## tetragonal La2CrO6 in I-42m
r2SCAN meta-GGA results
atomic volume: 15.8 Å³/atom
experimental value: La2CrO6 (C2/c): volume = 14.26 Å³/atom (diffraction)

## orthorhombic BiSCl in Pnma
DFT (PBE) results
atomic volume: 30.0 Å³/atom
experimental value: volume = 25.79 Å³/atom (diffraction)